tetragonal Hf₄IrPd in P4/mcc, No. 124, Pt atom occupying a Pd lattice site (Pt_Pd), 1 in every 4 substituted by PET-OMat-S (machine-learned potential) => energy of substitution -0.94 eV
cubic Co₇Al in Fm-3m, No. 225, Rh atom occupying a Co lattice site (Rh_Co) (next to 12 Co), 1 in every 28 substituted by HSE => average DOS within approximately ±0.4 eV of the Fermi level 0.329 states/eV per atom, spin polarisation of the electronic states near the Fermi level -21.38 %, total spin moment per cell 44.12 Bohr magnetons, maximum atom-resolved spin moment 1.767 Bohr magnetons
orthorhombic CdHg₂Mg₂S₄Se in Imm2, No. 44 by r²SCAN => crystallographic density Dx 6.283 g/cm3, mean nearest-neighbour (NN) spacing 2.665 Å, a 3.857 Å, unit cell dimension b 5.416 Å, length of lattice vector c 19.47 Å, average distance from Cd to its 6 nearest neighbors 2.756 Å
monoclinic HfZr₂TiN₄ in C2/m, No. 12 by AM05 => average DOS within approximately ±0.2 eV of the Fermi level 0.360 states/eV per atom
tetragonal CuAsO₄ in I-4, No. 82, neutral H interstitial (Hᵢ), 24-atom cell, chemical potentials of the pure elements by r²SCAN => defect formation energy -1.63 eV
monoclinic NaH₂S₂O₄ in C2, No. 5, Se atom occupying an O lattice site (Se_O) (site 3 of 4), 12.5% Se doping by HSE => calculated largest spacing between adjacent energy levels near the Fermi level 4.099 eV, calculated E_LUMO − E_HOMO 4.099 eV
wolframite-type GaTaO₄, Gd atom occupying a Ta lattice site (Gd_Ta), 1 in every 4 substituted by GGA-PBEsol => calculated largest spacing between adjacent energy levels near the Fermi level 3.159 eV, calculated E_LUMO − E_HOMO 0.000 eV [observed: undoped GaTaO4 (P2/c): band gap 4.61 eV (powder, diffuse reflectance)]
Sc₃Sb₂Te, thin (010)-oriented layer, roughly 12 Å in thickness, a {110} face of the cubic parent, outermost antimony substituted with bismuth by SOGGA => vacuum work function 3.96 eV
delafossite AgInO2 in R-3m by DD-r2SCANH => calculated largest spacing between adjacent energy levels near the Fermi level 2.231 eV, calculated E_LUMO − E_HOMO 2.231 eV [observed: optical gap 1.9 eV (optical onset)]
monoclinic Ba₂ZnO₃ in C2/c, No. 15, Sc atom occupying a Ba lattice site (Sc_Ba) (site 2 of 2), 1 in every 8 substituted by GGA-PBEsol => energy of substitution 0.34 eV
cubic PtGaGe in F-43m, No. 216, (110) surface plane, 8.4 Å slab by DFT-LDA => vacuum work function 5.05 eV
Sr₂LaAg₆, thin (10-10)-oriented layer, ~14 Å thick ({11-20} of the parent hexagonal lattice), outermost Ag replaced by Au by vdW-DF3-opt1 => vacuum work function 3.59 eV